{"compound": "CuInSiSe₄", "space_group": "I4̄", "method": "r2SCAN and r2SCAN+rVV10", "electronic part of the relative permittivity (εel)": 7.55, "ε_ion": 2.58, "refractive index n": 2.75, "birefringence Δn": 0.014, "sub-bandgap reflectance": 0.217, "clamped-ion polarisability [Å³ per formula unit]": 28.2}
{"compound": "La₃NbO₇", "space_group": "C222₁", "method": "HSE06", "electronic part of the relative permittivity (εel)": 4.28, "refractive index n": 2.07, "birefringence Δn": 0.022, "sub-bandgap reflectance": 0.121, "clamped-ion polarisability [Å³ per formula unit]": 20.9}
{"compound": "Bi₆TiV₂O₁₆", "space_group": "C2", "method": "r2SCAN", "electronic part of the relative permittivity (εel)": 5.44, "ε_ion": 34.8, "refractive index n": 2.33, "birefringence Δn": 0.070, "sub-bandgap reflectance": 0.160, "clamped-ion polarisability [Å³ per formula unit]": 51.8}
{"compound": "C₁₂H₆MnN₂O₄", "space_group": "C2/c", "method": "HSE06", "electronic part of the relative permittivity (εel)": 2.78, "refractive index n": 1.67, "birefringence Δn": 0.351, "sub-bandgap reflectance": 0.063, "clamped-ion polarisability [Å³ per formula unit]": 25.8}
{"compound": "ScGaO3", "space_group": "P63/mmc", "method": "r2SCAN", "electronic part of the relative permittivity (εel)": 4.12, "ε_ion": 18.8, "refractive index n": 2.03, "birefringence Δn": 0.049, "sub-bandgap reflectance": 0.116, "clamped-ion polarisability [Å³ per formula unit]": 6.69}
{"compound": "T2-MgAl2C2", "space_group": "P-3m1", "method": "r2SCAN", "electronic part of the relative permittivity (εel)": 7.27, "ε_ion": 12.9, "refractive index n": 2.70, "birefringence Δn": 0.189, "sub-bandgap reflectance": 0.211, "clamped-ion polarisability [Å³ per formula unit]": 9.20}
{"compound": "Ag₂MgSiS₄", "space_group": "I4̄2m", "method": "r2SCAN", "electronic part of the relative permittivity (εel)": 5.28, "ε_ion": 2.42, "refractive index n": 2.30, "birefringence Δn": 0.144, "sub-bandgap reflectance": 0.155, "clamped-ion polarisability [Å³ per formula unit]": 24.3}
{"compound": "Y₆NiSi₂S₁₄", "space_group": "P3", "method": "HSE06", "electronic part of the relative permittivity (εel)": 6.34, "refractive index n": 2.52, "birefringence Δn": 0.001, "sub-bandgap reflectance": 0.186, "clamped-ion polarisability [Å³ per formula unit]": 72.4}
{"compound": "jarlite-type Na₂Sr₇Al₆F₃₄", "method": "HSE06", "electronic part of the relative permittivity (εel)": 2.04, "refractive index n": 1.43, "birefringence Δn": 0.007, "sub-bandgap reflectance": 0.031, "clamped-ion polarisability [Å³ per formula unit]": 37.8}
{"compound": "CaAs₂O₆", "space_group": "P3̄1m", "method": "HSE06", "electronic part of the relative permittivity (εel)": 3.23, "refractive index n": 1.80, "birefringence Δn": 0.166, "sub-bandgap reflectance": 0.081, "clamped-ion polarisability [Å³ per formula unit]": 10.5, "measured": "refractive index 1.635 (at 589 nm, greatest principal value)"}
{"compound": "germanium(IV) oxide", "space_group": "Pna2₁", "method": "r2SCAN", "electronic part of the relative permittivity (εel)": 2.69, "ε_ion": 2.39, "refractive index n": 1.64, "birefringence Δn": 0.011, "sub-bandgap reflectance": 0.059, "clamped-ion polarisability [Å³ per formula unit]": 3.97, "measured": "GeO2 (P42/mnm): electronic permittivity 4.4 (along c); GeO2 (hexagonal, P3121): size of the birefringence 0.04; GeO2 (phase not stated): refractive index 2.016 (at 589 nm, cation coordination 6, mean if anisotropic)"}
{"compound": "Al₂WO₆", "space_group": "P4₂/mnm", "method": "r2SCAN", "electronic part of the relative permittivity (εel)": 4.49, "ε_ion": 14.9, "refractive index n": 2.12, "birefringence Δn": 0.119, "sub-bandgap reflectance": 0.129, "clamped-ion polarisability [Å³ per formula unit]": 11.1}